DFT results

zinc-blende HfC, 8 GPa by rev-vdW-DF2 → mean atomic volume 15 Å³ per atom
wurtzite GaAs [P6_3mc], uniaxial [1-100] strain of -0.8% by GGA-PBEsol → average transverse strain 0.190 %
Sr2Ca2Bi2O [Imm2] by r²SCAN → heat of formation -1.7 eV per atom
tetragonal PbTiO3, biaxial ε_∥ = +0.75%, (100) plane by WC → calculated bandgap 1.7 eV
PtNi3TiSi [P3m1] by vdW-DF2 (remark: doubtful: it includes the strain energy of another functional's geometry) → heat of formation -0.3 eV per atom
tetragonal ScTaO4 [P-4m2] by r²SCAN → direction-averaged hole mass m_h (harmonic mean) 1.299 m0
tetragonal GaAlSb2 [P-4m2], uniaxial [110] strain of +3% by WC → wavenumber of the lowest-lying optical phonon at the Brillouin zone centre (negative if imaginary) 55.86 cm-1
orthorhombic LiBiTi2O6 [Pmm2] by GGA-PBE → longest center-to-vertex distance in the Li coordination polyhedron 2.022 angstrom
CaHf2O5 [Cmcm], -1.5% biaxial strain in the (001) plane by r²SCAN → longest center-to-vertex distance in the Hf coordination polyhedron 2.283 angstrom, ε_⊥ (normal to the (001) plane) 1.305 %
orthorhombic Hf3Zn [Pmm2] by LDA (VWN) → D(E) averaged from about 0.2 eV below to about 0.2 eV above E_F 0.893 states/eV per atom, mean Fermi speed 2.119 10⁵ m/s
monoclinic VInAs [C2] by MACE-MPA-0 (machine-learned potential) (remark: doubtful: it relaxed to a cell whose proportions differ from the given one's by over 8%; without LO-TO splitting) → highest-frequency Γ mode without LO–TO splitting 194 cm-1
monoclinic InAl5As6 [Cm] by HSE06@PBE → calculated E_g^dir 1.919 eV
orthorhombic SiC [Pmma] by r²SCAN → mean atomic volume 11 Å³ per atom; vs measured: SiC (R3m): volume = 10.35 Å³/atom (diffraction)
YAl2 [Fd-3m] by GGA-PBEsol → D(E) averaged from about 0.2 eV below to about 0.2 eV above E_F 0.618 states/eV per atom
monoclinic ZnCd3S4 [Cm], uniaxial [001] strain of +3% by GGA-PBEsol → E_strained − E_unstrained 3.628 meV atom⁻¹, uniaxial stress σ (positive in tension) 1.792 GPa
tetragonal BaCaZr2O6 [I-42m] by GGA-PBEsol → mean atomic volume 14 Å³ per atom
B1 GdN by MACE-MPA-0 (machine-learned potential) (remark: without LO-TO splitting) → highest-frequency Γ mode without LO–TO splitting 134 cm-1
BeCdZnSe3 [P3m1] by GGA-PBEsol → Debye temperature from elastic constants 259.7 K
tetragonal Cu [I4/mmm] by r²SCAN → D(E) averaged from about 0.2 eV below to about 0.2 eV above E_F 0.292 states/eV per atom, relative total energy (P63/mmc phase taken as zero) 35.75 meV atom⁻¹
rhombohedral MoSTe [R3m] by HSE06@PBE → calculated bandgap 0.9 eV
tetragonal HgBiO2 [P4mm] by r²SCAN → D(E) averaged from about 0.2 eV below to about 0.2 eV above E_F 0.988 states/eV per atom, mean Fermi speed 1.653 10⁵ m/s
orthorhombic TaTiO4 [Cmmm] by GGA-PBEsol → D(E) averaged from about 0.2 eV below to about 0.2 eV above E_F 0.541 states/eV per atom, spin polarisation in the vicinity of the Fermi level 38.23 %, maximum local spin moment 0.396 μ_B
VMoSe4 [P-6m2] by rev-vdW-DF2 → maximum local spin moment 0.836 μ_B
Sc2Te3, isolated sheet, uniaxial ε = -2% along the shortest lattice translation by PET-MAD-S 1.6 (machine-learned potential) → wavenumber of the lowest-lying optical phonon at the Brillouin zone centre (negative if imaginary) 46.39 cm-1
orthorhombic RuCuAl4 [Cmmm] by LAK → calculated bandgap 0.0 eV
Si7C [P3m1], -1.6% uniaxial strain along [11-20] by GGA-PBE → D(E_F) 0.093 states/eV per atom, E_strained − E_unstrained 2.015 meV atom⁻¹, uniaxial stress σ (positive in tension) -2.251 GPa
monoclinic HfTi3O8 [Cm], biaxial ε_∥ = -1.5%, (001) plane by GFN1-xTB (tight binding) → E_strained − E_unstrained 4.121 meV atom⁻¹, half-trace of the in-plane stress tensor (compression negative) -3.995 GPa
tetragonal Sr2ScNbO6 [I4/m], uniaxial [100] strain of -1.5% by WC → calculated E_g^dir 3.006 eV
orthorhombic IrMoO5 [Amm2], biaxial ε_∥ = +1.6%, (001) plane by GGA-PBEsol (remark: doubtful) → longest center-to-vertex distance in the O coordination polyhedron 2.043 angstrom
Cd3Be3SSe5 [P3m1] by GGA-PBE → mean atomic volume 23 Å³ per atom
γ-In2S3, biaxial ε_∥ = -2%, (0001) plane by GW (G0W0@LDA) → calculated E_g^dir 1.797 eV; vs measured: unstrained In2S3 (β, I41/amd): smallest direct gap = 2.03 eV (300 K, optical)
Au, 8 GPa by GGA-PBEsol → D(E) averaged from about 0.2 eV below to about 0.2 eV above E_F 0.275 states/eV per atom, mean Fermi speed 13.59 10⁵ m/s, isotropically averaged Drude plasma energy 9.128 eV, bulk resistivity × MFP, directional mean 8.133 10⁻¹⁶ Ω m²; vs measured: Au (Fm-3m) at ambient pressure: plasma energy = 8.45 eV (Drude fit to optical data)